Q: What does PBEsol give for ZrTiH₂ in Pmmm (+1% (010) biaxial strain)?
A: The volume is 11 Å³ per atom.

When CsSnF3 (P21/c) is measured, the volume is 22.72 Å³/atom (296 K, diffraction).
Q: What does LDA give for CsSnF3 in Pm-3m?
A: The volume is 20 Å³ per atom.

As measured, InN (P63mc) has a volume of 15.39 Å³/atom (diffraction).
Q: What does r²SCAN give for rock-salt InN in Fm-3m?
A: The volume is 13 Å³ per atom.

Q: What does MACE-MPA-0 (machine-learned potential) give for AuHgPb₈ in C222 (+1.5% (010) biaxial strain)?
A: The volume is 31 Å³ per atom.

Task: estimate the PBEsol result for HfZrTi₂O₈ in P2.
Answer: volume 11 Å³ per atom

Q: What does rigid-ion Morse (force field) give for Mg₃Zn₄O₇ in R3m (-1% (11-20) biaxial strain)?
A: The volume is 12 Å³ per atom.

Q: What does r²SCAN give for PtPd₃Ge₂Si₂ in Pm (at 6 GPa)?
A: The volume is 15 Å³ per atom.

Q: What does MACE-MPA-0 (machine-learned potential) give for Pb2TiZrO6 in Pmm2 (remark: doubtful: it relaxed to a cell whose proportions differ from the given one's by over 8%)?
A: The volume is 15 Å³ per atom.

Q: What does PBEsol give for TeSe₃ in P4/mmm ([001] axis strained uniaxially by +0.8%)?
A: The volume is 24 Å³ per atom.

Task: estimate the PBEsol result for TiGe in F-43m.
Answer: volume 24 Å³ per atom

Q: What does MACE-MPA-0 (machine-learned potential) give for InGaScAlO₆ in Cm (+0.75% (001) biaxial strain)?
A: The volume is 12 Å³ per atom.

Task: estimate the PBE result for Mg₄HfN₄ in P-43m.
Answer: volume 13 Å³ per atom

In experiments on SiO2 (P41212) at ambient pressure, the volume is 14.27 Å³/atom (diffraction).
Q: What does r2SCAN+D4 give for low cristobalite (SiO₂) (at 8 GPa)?
A: The volume is 11 Å³ per atom.

Q: What does PET-OMat-S (machine-learned potential) give for V₂CrTa₃C₆ in C2/m (+1.6% (100) biaxial strain)?
A: The volume is 10 Å³ per atom.

Q: What does PET-OMat-S+D3(BJ) (machine-learned potential) give for Li2TaNbO6 in I4mm (+0.75% biaxial strain in the (001) plane)?
A: The volume is 13 Å³ per atom.

Task: estimate the r²SCAN result for Na₃Y₃Se₅S in Cm (at 1 GPa).
Answer: volume 25 Å³ per atom

In experiments on CrSb (P63/mmc) at ambient pressure, the volume is 19.88 Å³/atom (diffraction).
Q: What does PBE give for CrSb in P6₃/mmc (at 10 GPa)?
A: The volume is 18 Å³ per atom.

Q: What does PBEsol give for Co₃PdSi₄ in R3 (-2% (10-10) biaxial strain)?
A: The volume is 11 Å³ per atom.

Q: What does EAM (force field) give for AgCuAl₂ in P2/m (remark: doubtful: it relaxed to a cell whose proportions differ from the given one's by over 8%)?
A: The volume is 16 Å³ per atom.

Task: estimate the PBE result for HfTiO4 in P-4m2.
Answer: volume 11 Å³ per atom

Task: estimate the r2SCAN+D3(BJ) result for W2SSe3 in P3m1.
Answer: volume 20 Å³ per atom

Task: estimate the rigid-ion Morse (force field) result for Mg₂Zn₃O₅ in Cm (-1% (001) biaxial strain).
Answer: volume 12 Å³ per atom

Q: What does PBE give for Zr₂SnPtS₈ in C2/m (C2/m configuration, 33% heteroatomic pairs)?
A: The volume is 23 Å³ per atom.

Experimentally, TiCu (P4/mmm) has a volume of 14.08 Å³/atom (diffraction).
Q: What does MACE-MPA-0 (machine-learned potential) give for TiCu in P3m1?
A: The volume is 15 Å³ per atom.